First-principles data

## MnAl6 in Cmcm, +2.25% biaxial strain in the (001) plane
PET-OMAD-S (machine-learned potential) results
mean atomic volume: 15.4 Å^3/atom

## BaO2Zr in R3m
SevenNet-0 (machine-learned potential) results
remark: without LO-TO splitting
ω_max(Γ): 561 cm-1

## Co5Cu in P-62m, +2.4% uniaxial deformation along [1-100]
WC results
magnetization M: 1.33 μ_B/atom

## Ge-II
GFN1-xTB (tight binding) results
mean atomic volume: 19.2 Å^3/atom
lab value: Ge (Fd-3m): volume = 22.63 Å³/atom (diffraction)

## NiSiTa in F-43m
PET-OMat-S (machine-learned potential) results
lowest q = 0 optical phonon frequency ν_opt (minus sign if imaginary): 229.3 cm-1

## AlCCrTa in P-3m1, at p = 10 GPa
PBEsol results
density of electronic states g(E) within roughly 0.2 eV on either side of the Fermi level: 0.412 states/eV per atom

## AlCu2Pt in R-3m
WC results
density of electronic states g(E) within roughly 0.2 eV on either side of the Fermi level: 0.392 states/eV per atom
avg. Fermi velocity v_F: 6.340 10⁵ m/s

## SnGeSe2 in P4/mmm
rSCAN results
calculated energy band gap: 0.00 eV

## AlO3Sc in R3c, -3.6% uniaxial deformation along [0001]
RPBE results
mean atomic volume: 9.9 Å^3/atom
lab value: unstrained AlO3Sc (Pnma): volume = 9.30 Å³/atom (293 K, diffraction)

## Ni3Pd2PtSi3 in Amm2, (010) plane strained biaxially by +1.6%, remaining dimensions unchanged
PBE results
mean nearest-neighbour (NN) spacing: 2.389 Å
smallest first-neighbour distance of silicon: 2.339 Å
distance from Si to its farthest first-shell neighbor: 2.648 Å

## ZnSnO2 in Pm
PET-MAD-S 1.6+D3(BJ) (machine-learned potential) results
mean atomic volume: 16.3 Å^3/atom

## Al3AsP2 in P3m1, +3.38% shear, axes [11-20] and [1-100]
PBEsol results
mean nearest-neighbour (NN) spacing: 2.378 Å
smallest first-neighbour distance of arsenic: 2.415 Å
distance from As to its farthest first-shell neighbor: 2.454 Å

## Mn2Te4Zn in Fd-3m, (111) biaxial strain, ε = -1.5%
CHGNet 0.3.0 (machine-learned potential) results
energy difference ΔE with respect to the unstrained lattice: 0.935 meV/atom
avg. in-plane stress (+ = tension): -0.324 GPa

## MgS2Sn in P4/nmm, at p = 6 GPa
GLLB-SC results
electron band mass: 0.55 m_0

## GeP, sheet, +1.2% biaxial strain in its plane
PBEsol results
ionization potential (IP): 5.69 eV

## cubic CaHfO3, at p = 1.5 GPa
PBE results
remark: doubtful
directionally averaged hole effective mass (harmonic mean): 1.299 m_0

## VC in P63/mmc
rev-vdW-DF2 results
lowest q = 0 optical phonon frequency ν_opt (minus sign if imaginary): 326.1 cm-1

## HfMo3N6Ti2 in P3m1, (0001) biaxial strain, ε = -0.8%
r2SCAN results
mean atomic volume: 10.1 Å^3/atom

## Au2Sc in I4/mmm
PBE results
ρ_0λ within the basal plane: 16.17 10⁻¹⁶ Ω m²
product of resistivity and electron mean free path along the c direction: 16.33 10⁻¹⁶ Ω m²

## Al2O6PbSr in P4/mmm, at p = 4 GPa
PBEsol results
length of lattice vector a: 3.752 Å
lattice parameter c: 7.443 Å
density ρ: 7.048 g/cm3
mean nearest-neighbour (NN) spacing: 2.020 Å
smallest first-neighbour distance of lead: 2.597 Å
distance from Pb to its farthest first-shell neighbor: 2.653 Å

## BN5Sc4 in C2/m
PBE results
calculated direct gap E_g,dir: 0.959 eV

## BaHfO6PbZr in Pmmm, at the lattice parameters of BaPbZrTiO6
PBEsol results
remark: doubtful
electron band mass: 0.61 m_0

## MnO in R-3m, +1% uniaxial deformation along [11-20]
PBEsol results
electron band mass: 0.32 m_0

## tetragonal SiS2 in I-42d, +1.5% biaxial strain in the (001) plane
PBE+D3(BJ) results
lowest q = 0 optical phonon frequency ν_opt (minus sign if imaginary): 130.5 cm-1

## AuCdPb8 in C222
PBEsol results
remark: doubtful
density of electronic states g(E) within roughly 0.2 eV on either side of the Fermi level: 0.407 states/eV per atom

## PtRu2Ta in Fm-3m, at the lattice parameters of TiTaRu2
PBEsol results
density of electronic states g(E) within roughly 0.2 eV on either side of the Fermi level: 1.289 states/eV per atom
avg. Fermi velocity v_F: 3.061 10⁵ m/s

## HfN2Zr in P-6m2, (0001) biaxial strain, ε = -0.8%
PBE results
remark: doubtful
avg. Fermi velocity v_F: 4.903 10⁵ m/s

## Fe2Co4InAl in R-3m, +2.4% biaxial strain in the (0001) plane
PBEsol results
magnetization M: 1.26 μ_B/atom

## Ag2NiSn in Pm
LDA results
mean atomic volume: 15.9 Å^3/atom

## CdAlInTe4 in I-4
PBE results
directionally averaged hole effective mass (harmonic mean): 0.270 m_0

## Br2Cs2Na2O in I4/mmm
PBE+D3(BJ) results
remark: doubtful
directionally averaged hole effective mass (harmonic mean): 1.088 m_0

## AsGaInP in P-4m2, (110) biaxial strain, ε = -2.4%
PBE results
mean atomic volume: 24.4 Å^3/atom